DFT results

With the study of adsorption in HSE06+D4 (starting from r²SCAN's structures), we obtain for a (0001)-oriented Zr3N surface [R-3c] an E_ads(H) from HSE06+D4 of -1.42 eV.
Calculations on a (0 1 0)-oriented Sr3Ir surface [Pnma] with vdW-DF-cx yield a surface energy per unit area of 0.5 J/m².
Calculations on CuGeSbTe [R3m] with r²SCAN+rVV10 yield a compression modulus of 59 GPa.
With r²SCAN, we obtain for a (1 1 0)-oriented Ru16Si15Sb surface [Fm-3m] a surface energy per unit area of 1.4 J/m².
Calculations on FeVO4 [C2/m] with r²SCAN+U yield a compression modulus of 148 GPa. Experimentally, FeVO4 (P2/c) has a bulk modulus of 174 GPa (high-pressure powder XRD).
With GGA-PBEsol, we obtain for a (0 1 0)-oriented BiSc3Te2 surface [Cmcm] a work function φ of 4.0 eV.
With r²SCAN, we obtain for a (1 1 -1)-oriented Rb2HgSnS4 surface [C2] a surface energy per unit area of 0.3 J/m².
Calculations on Mn4Ta2O9 [P-3c1] with HSE yield a theoretical minimum vertical gap between the valence and conduction bands of 4.05 eV and a theoretical energy gap including spin-orbit interaction of 4.02 eV. Measurements on Mn4Ta2O9 (P-3c1) find a band gap of 3.5 eV (powder, UV-vis diffuse reflectance).
Calculations on a (1 3 1)-oriented ZrPdAl2 surface [Cmcm] with r²SCAN yield a work function φ of 4.4 eV.
With HSE, we obtain for Hg4Te2SeS [I-42m] a theoretical electronic band gap of 0.0 eV.
Calculations on MgGa2SiN4 [Pmn2_1] with a hybrid's calculation of manganese's light (HSE06 ΔSCF on r²SCAN+U's structure, scaled to measurement) yield an E_em(Mn²⁺) of 2.108 eV.
Calculations on Au7CdAl2 [I4/mmm] with r²SCAN yield a shear modulus G of 23 GPa and a Young's modulus E of 65 GPa.
With r²SCANh, we obtain for YBi3Ta12O36 [Cm] a theoretical energy gap including spin-orbit interaction of 4.09 eV, a mass per unit volume of 8.71 g/cm3 and an E_hull (compound itself excluded from the hull) of 13 meV/atom.
With r²SCAN+rVV10, we obtain for Sn3Te4 [R-3m] a volume per atom of 32 Å^3/atom.
With HSE, we obtain for sillenite-type bismuth silicon oxide a theoretical minimum vertical gap between the valence and conduction bands of 3.92 eV.
Calculations on rock-salt barium oxide [Fm-3m] with r²SCAN yield a separation between the STH level and the top of the valence band of 1.07 eV and an energy gain upon hole self-trapping of 0.15 eV.
Calculations on SrV2O6 [Pnma] with HSE yield a theoretical minimum vertical gap between the valence and conduction bands of 4.35 eV.
With r²SCAN, we obtain for Nb3Be2B2 [Immm] a compression modulus of 222 GPa.
With r²SCAN, we obtain for a (2 1 0)-oriented Y16Rh15In surface [Fm-3m] a surface energy per unit area of 1.4 J/m².
Calculations on NaNd3MnTi3O12 [P1] with HSE (remark: 4f levels left out) yield a theoretical electronic band gap of 2.3 eV.
With r²SCAN+rVV10, we obtain for a (0 1 0)-oriented KSbCl4 surface [P2/c] a depth of the conduction band minimum below the vacuum level in semilocal DFT of 3.35 eV and an ionisation energy I at the semilocal level of 6.93 eV.
Calculations on ScInTe3 [C2/m] with G0W0 with spin-orbit coupling yield a theoretical electronic band gap of 0.9 eV.
With r²SCAN, we obtain for Sc2Co12Ge7 [P-6] a largest atom-resolved magnetic moment of 1.52 μ_B, a magnetization of 0.00 T, a magnitude of the spin polarisation P at the Fermi energy of 0.00 % and an energy by which FM order is favored over the best competing order of -14 meV per magnetic atom.
With r²SCAN, we obtain for a (1 0 2)-oriented BiInO4 surface [P2/c] a surface energy per unit area of 1.0 J/m².